Simulation summary

| compound | symmetry | system | theory | remark | result | experimental value |
|---|---|---|---|---|---|---|
| HfZr3O | R-3m | - | DFT (r2SCAN) | - | lattice parameter along the a axis 6.415 Å; cell length c 7.854 Å | - |
| Sc<sub>5</sub>IrZn<sub>4</sub> | P4/mmm | Lu-for-Sc substitution (site 1 of 3), 1 out of 20 | DFT (r2SCAN) | - | lattice parameter along the a axis 3.304 Å; cell length c 16.64 Å; ⟨d⟩ from the doped site to its 8 NNs 2.948 Å; relative change in volume per atom 0.591 % | - |
| Ag<sub>5</sub>ZnAs | P4/mmm | - | DFT (r2SCAN) | - | lattice parameter along the a axis 4.372 Å; cell length c 6.687 Å; mass density 8.830 g/cc; nearest-neighbor distance averaged over all atoms 2.728 Å; mean As–neighbor distance (8 nearest neighbors) 2.696 Å | - |
| TaNbInC | P-6m2 | - | DFT (r2SCAN) | - | lattice parameter along the a axis 3.170 Å; cell length c 14.41 Å | - |
| Sr2MgAg4Ga3 | P-4m2 | - | DFT (r2SCAN) | - | lattice parameter along the a axis 4.484 Å; cell length c 11.15 Å | - |
| rocksalt indium(III) arsenide | Fm-3m | P-for-As substitution, 1 out of 16 | DFT (r2SCAN) | - | lattice parameter along the a axis 5.672 Å; ⟨d⟩ from the doped site to its 6 NNs 2.776 Å; relative change in volume per atom -0.611 % | - |
| STO (SrTiO<sub>3</sub>) | R-3c | - | DFT (r2SCAN) | - | lattice parameter along the a axis 5.526 Å; cell length c 13.52 Å | - |
| ordered Sr<sub>0.5</sub>Ca<sub>0.5</sub>I<sub>2</sub> | P2/m | Te-for-I substitution (next to 1 Ca and 2 Sr), 1 out of 16 | r²SCAN+D3(BJ) | - | lattice parameter along the a axis 6.910 Å; b 4.632 Å; cell length c 8.074 Å; ⟨d⟩ from the doped site to its 3 NNs 3.217 Å; relative change in volume per atom -0.151 % | - |
| BaVS<sub>2</sub>O<sub>8</sub> | R-3 | - | DFT (r2SCAN) | - | lattice parameter along the a axis 4.927 Å; cell length c 22.12 Å | - |
| Hf2Zr2S3Se5 | P1 | P substituting for Se (site 4 of 5), 1 in 10 | r²SCAN+D3(BJ) | - | lattice parameter along the a axis 3.700 Å; b 6.444 Å; cell length c 12.58 Å; ⟨d⟩ from the doped site to its 3 NNs 2.550 Å; relative change in volume per atom -1.787 % | - |
| InGa<sub>5</sub>P<sub>5</sub>As | Cm | - | DFT (r2SCAN) | - | lattice parameter along the a axis 13.21 Å; b 3.916 Å; cell length c 11.18 Å | - |
| strontium orthostannate (Sr<sub>2</sub>SnO<sub>4</sub>) | P4<sub>2</sub>/ncm | vanadium-for-Sn substitution, 1 out of 4 | DFT (r2SCAN) | - | lattice parameter along the a axis 5.709 Å; cell length c 12.46 Å; ⟨d⟩ from the doped site to its 6 NNs 1.952 Å; relative change in volume per atom -2.523 % | - |
| BaIrGe | P4/nmm | - | DFT (r2SCAN) | - | lattice parameter along the a axis 4.200 Å; cell length c 10.03 Å | - |
| tetragonal yttrium niobate | I4<sub>1</sub>/a | Bi-for-Nb substitution, 1 out of 8 | DFT (r2SCAN) | - | lattice parameter along the a axis 5.214 Å; cell length c 11.00 Å; ⟨d⟩ from the doped site to its 4 NNs 2.006 Å; relative change in volume per atom 0.785 % | - |
| Ti<sub>2</sub>Rh | I4/mmm | Ga-for-Rh substitution, 1 out of 9 | DFT (r2SCAN) | - | lattice parameter along the a axis 3.056 Å; cell length c 9.847 Å; ⟨d⟩ from the doped site to its 8 NNs 2.702 Å; relative change in volume per atom 0.834 % | - |
| M-YTaO4 | C2/c | Mn substituting for Ta, 1 in 4 | DFT (r2SCAN) | - | lattice parameter along the a axis 7.029 Å; b 11.02 Å; cell length c 5.028 Å; ⟨d⟩ from the doped site to its 4 NNs 1.729 Å; relative change in volume per atom -0.925 % | - |
| La8Ir3 | R-3 | - | DFT (r2SCAN) | - | lattice parameter along the a axis 10.14 Å; cell length c 12.31 Å; mass density 7.678 g/cc; nearest-neighbor distance averaged over all atoms 2.893 Å; shortest interatomic distance d<sub>min</sub> 2.886 Å | - |
| MgCd<sub>2</sub>Zn<sub>4</sub>O<sub>7</sub> | Cm | - | DFT-PBEsol | - | lattice parameter along the a axis 10.31 Å; b 3.082 Å; cell length c 9.398 Å | - |
| MgFeC<sub>2</sub>O<sub>6</sub> | R-3 | Cd-for-Fe substitution, 1 out of 4 | DFT (r2SCAN) | - | lattice parameter along the a axis 4.691 Å; cell length c 15.25 Å; ⟨d⟩ from the doped site to its 6 NNs 2.271 Å; relative change in volume per atom 2.577 % | - |
| CrAu8 | I4/mmm | - | DFT (r2SCAN) | - | lattice parameter along the a axis 8.725 Å; cell length c 4.098 Å | - |
| AgHg2InSe4 | Ama2 | - | DFT (r2SCAN) | - | lattice parameter along the a axis 8.644 Å; b 8.668 Å; cell length c 12.33 Å; mass density 6.758 g/cc; nearest-neighbor distance averaged over all atoms 2.618 Å; mean In–neighbor distance (4 nearest neighbors) 2.618 Å | - |
| GaAlP2 | P21/m | Si substituting for P (next to 2 Al, 1 Ga and 1 P), 1 in 16 | DFT (r2SCAN) | - | lattice parameter along the a axis 6.669 Å; b 3.864 Å; cell length c 6.854 Å; ⟨d⟩ from the doped site to its 4 NNs 2.375 Å; relative change in volume per atom 0.615 % | - |
| Cs<sub>3</sub>GeF<sub>7</sub> | P4/mbm | - | DFT (r2SCAN) | - | lattice parameter along the a axis 8.351 Å; cell length c 6.258 Å | a = 8.402, c = 6.253 Å (diffraction) |
| NiAs-type aluminum arsenide | - | Si-for-Al substitution, 1 out of 18 | DFT (r2SCAN) | - | lattice parameter along the a axis 3.751 Å; cell length c 5.926 Å; ⟨d⟩ from the doped site to its 6 NNs 2.602 Å; relative change in volume per atom -0.172 % | - |
| IrNiCu2Al4 | Cmm2 | Ag substituting for Ir, 1 in 4 | DFT (r2SCAN) | - | lattice parameter along the a axis 5.223 Å; b 7.726 Å; cell length c 5.198 Å; ⟨d⟩ from the doped site to its 12 NNs 2.704 Å; relative change in volume per atom 1.308 % | - |
| Sc<sub>5</sub>As<sub>4</sub>S | I4/m | P-for-As substitution, 1 out of 16 | DFT (r2SCAN) | - | lattice parameter along the a axis 8.567 Å; cell length c 5.417 Å; ⟨d⟩ from the doped site to its 6 NNs 2.667 Å; relative change in volume per atom -0.420 % | - |
| Mg<sub>2</sub>SnZnO<sub>4</sub> | Pmm2 | - | r²SCAN+D3(BJ) | - | lattice parameter along the a axis 4.151 Å; b 6.829 Å; cell length c 3.304 Å | - |
| tantalum disilicide (TaSi<sub>2</sub>) | P3<sub>2</sub>12 | Ti-for-Si substitution, 1 out of 18 | DFT (r2SCAN) | - | lattice parameter along the a axis 4.783 Å; cell length c 6.633 Å; ⟨d⟩ from the doped site to its 14 NNs 2.863 Å; relative change in volume per atom 1.344 % | - |
| MgPt<sub>12</sub>Ga<sub>3</sub> | P4/mmm | - | DFT (r2SCAN) | - | lattice parameter along the a axis 3.916 Å; cell length c 15.63 Å | - |
| Ag<sub>2</sub>CuTiS<sub>4</sub> | I-42m | Sc-for-Ti substitution, 1 out of 4 | DFT (r2SCAN) | - | lattice parameter along the a axis 5.481 Å; cell length c 11.38 Å; ⟨d⟩ from the doped site to its 4 NNs 2.437 Å; relative change in volume per atom 1.000 % | - |
| BaCaMn<sub>2</sub>O<sub>5</sub> | P4/mmm | Bi-for-Ca substitution, 1 out of 4 | DFT (r2SCAN) | not the ground state | lattice parameter along the a axis 3.897 Å; cell length c 7.588 Å; ⟨d⟩ from the doped site to its 8 NNs 2.473 Å; relative change in volume per atom 2.052 % | - |
| Ca<sub>3</sub>Ag<sub>2</sub>Zn | P4/mmm | Zr-for-Ca substitution (next to 4 Ag and 4 Zn), 1 out of 12 | DFT (r2SCAN) | - | lattice parameter along the a axis 3.642 Å; cell length c 10.98 Å; ⟨d⟩ from the doped site to its 8 NNs 2.895 Å; relative change in volume per atom -2.321 % | - |